DFT results

- trigonal AcRuCoO6 [P312], -2% biaxial strain in the (10-10) plane: GGA-PBEsol net moment 0.21 μB/atom
- cubic CrFe3Te4 [P-43m]: OFR2 (remark: doubtful) net moment 0.82 μB/atom
- orthorhombic ReFe2Si3 [Cmmm], on the lattice of MnFe2Si3: HSE06 hybrid DFT net moment 0.81 μB/atom
- tetragonal Mn2CoInN [P4/mmm], +2% biaxial strain in the (001) plane: DFT-LDA net moment 0.53 μB/atom
- SrCaFeGeO6 [P42/mmc]: r2SCAN meta-GGA net moment 0.40 μB/atom
- monoclinic MgMnMo2O8 [P2], +1% biaxial strain in the (010) plane, other dimensions held: mBJ net moment 0.42 μB/atom
- orthorhombic yttrium nickelate perovskite: GGA-PBEsol net moment 0.14 μB/atom
- hexagonal CsGdO2 [P63/mmc]: PBEsol+SOC net moment 1.74 μB/atom
- monoclinic VPtSe3Te [C2/m]: rev-vdW-DF2 net moment 0.21 μB/atom
- orthorhombic USSe [Pnma], +1% uniaxial strain along [100]: r2SCAN meta-GGA net moment 0.67 μB/atom; vs experiment: USSe (Pnma): net moment 0.363 μB/atom (at 2 K, by SQUID magnetometry, on a single crystal)
- monoclinic MgMn2Hg2Te5 [Cm]: GGA-PBEsol net moment 1.00 μB/atom
- rhombohedral HfTi2Cr2N5 [R3m], +2.4% biaxial strain in the (0001) plane, other dimensions held: r2SCAN meta-GGA net moment 0.54 μB/atom
- tetragonal CaMn2P2 [I4/mmm], +1% biaxial strain in the (001) plane: GGA-PBEsol net moment 0.37 μB/atom
- cubic Co7In [Fm-3m], at 2.5 GPa: MN15-L net moment 1.57 μB/atom
- orthorhombic CdCoF5 [Immm], spins ferromagnetic: DFT-LDA net moment 0.56 μB/atom
- Fe3B [Pnma], -1% biaxial strain in the (010) plane: GGA-PBEsol net moment 1.20 μB/atom
- Co [Fm-3m]: GGA-PBEsol net moment 1.63 μB/atom; vs experiment: saturation moment per atom 1.7 μB (fcc, approximate value)
- Li2US3 [C2/m]: r2SCAN meta-GGA net moment 0.33 μB/atom
- rhombohedral Co5Cu3 [R-3m], +2.25% biaxial strain in the (0001) plane: r2SCAN meta-GGA net moment 1.14 μB/atom
- rhombohedral Co4Fe [R-3m]: GGA-PBEsol net moment 1.77 μB/atom; vs experiment: Fe0.2Co0.8 (alloy): saturation moment per atom 1.95 μB
- orthorhombic LiMgFeO3 [Imm2], +1.5% uniaxial strain along [001]: r2SCAN meta-GGA net moment 0.00 μB/atom
- orthorhombic V2FeIr3 [Cmmm]: r2SCAN meta-GGA (remark: doubtful) net moment 0.12 μB/atom
- hexagonal ZrMn6GaPb5 [P-6m2]: vdW-DF-cx (remark: not the ground state) net moment 1.01 μB/atom
- trigonal Ag3RhCo6 [P3m1], on the lattice of Ir3RhCo6: GGA-PBEsol net moment 1.00 μB/atom